Calculated properties

TaNbV2O6 [R3], spins alternating (0001) planes by PBEsol → volume 11 Å3/atom
Cs2PoI6 [Fm-3m], +4.5% biaxial strain in the (110) plane by r2SCAN+D3(BJ) → volume 49 Å3/atom; vs experiment: unstrained Cs2PoI6 (Fm-3m): volume = 45.52 Å³/atom (diffraction)
F₆GeLiRb [P312], +1% (112̄0) biaxial strain by HSE06 → volume 16 Å3/atom
AlNiTi₆ [Pm3̄], -1% (001) biaxial strain by optPBE-vdW → volume 16 Å3/atom
BeCd₃S₂Te₂ [Pmm2] by r2SCAN → volume 27 Å3/atom
ordered Sn₀.₅Ge₁.₅Pb₃ [I4̄m2] by PBEsol → volume 35 Å3/atom
AuPd₃Y₂ [P4mm] by r2SCAN → volume 20 Å3/atom
InSbTe₂ [Fd3̄m] by PBEsol → volume 31 Å3/atom